DFT results

Q: What does DD-RSH-CAM with spin-orbit coupling give for Ga3AsSe2 [P3m1]?
A: The calculated band gap is 1.32 eV.

Task: estimate the HSE06 result for Mg2Zn5Al2O14H14Br4Cl2F4 [P1].
Answer: calculated band gap 3.33 eV

Q: What does r2SCAN give for TiPt5Cd2 [P4/mmm]?
A: The calculated band gap is 0.00 eV.

Task: estimate the HSE06 result for ordered In0.5Ga0.5S [R3m].
Answer: calculated band gap 2.37 eV

Q: What does HSE06 give for CoIr2S4 [Fd-3m]?
A: The calculated band gap is 1.44 eV.

Task: estimate the HSE06 result for Mo2CrB6P12 [P-62m].
Answer: calculated band gap 0.80 eV

Q: What does r2SCAN give for Ti3Sn2O10 [Pbcn]?
A: The calculated band gap is 2.87 eV.

Task: estimate the r²SCAN+rVV10 result for rhombohedral GeSe [R3m].
Answer: calculated band gap 0.49 eV
When GeSe (Pnma) is measured, the band gap is 1.0 eV (single crystal, optical absorption).

Task: estimate the HSE06 result for Li3UO3N [Imm2].
Answer: calculated band gap 2.89 eV

Q: What does HSE06 give for Y2Bi2O7 [P21]?
A: The calculated band gap is 2.36 eV.

Q: What does HSE06 give for ordered Ga0.5Al0.5SeBr [Pm]?
A: The calculated band gap is 3.55 eV.

Task: estimate the r2SCAN result for BeB2O4 [Pmn21].
Answer: calculated band gap 8.44 eV

Task: estimate the r²SCAN+rVV10 result for ordered BeTe0.8S0.2 [I-4m2].
Answer: calculated band gap 2.09 eV

Task: estimate the HSE06 result for Mg4GeO6 [R-3m].
Answer: calculated band gap 5.22 eV

Q: What does HSE06 give for Zn3BeSi2O8 [R3]?
A: The calculated band gap is 5.40 eV.

Task: estimate the HSE06 result for Ag2Ti4O9 [P-3c1].
Answer: calculated band gap 3.41 eV

Q: What does HSE06 give for FeGa2N3 [Cmc21]?
A: The calculated band gap is 3.46 eV.

Task: estimate the HSE06 result for CsLaSiO4 [Pnma].
Answer: calculated band gap 6.40 eV

Q: What does HSE06 give for Na3Li3Lu4O9 [P21/m]?
A: The calculated band gap is 4.59 eV.

Task: estimate the GW (G0W0@r²SCAN) result for BeB2CN4 [Pmn21].
Answer: calculated band gap 7.61 eV

Q: What does r²SCANh give for K2NaLaTc2O10 [P-4m2]?
A: The calculated band gap is 2.54 eV.

Q: What does GW (G0W0@r²SCAN) give for KGeO(PO4) [Pna21]?
A: The calculated band gap is 6.96 eV.

Task: estimate the HSE06 result for lithium gallium oxide (LiGaO2) [Pna21].
Answer: calculated band gap 5.09 eV
In the lab, it shows a band gap of 5.2 eV.

Task: estimate the HSE06 result for Cd2GaSbS2 [Cmc21].
Answer: calculated band gap 1.70 eV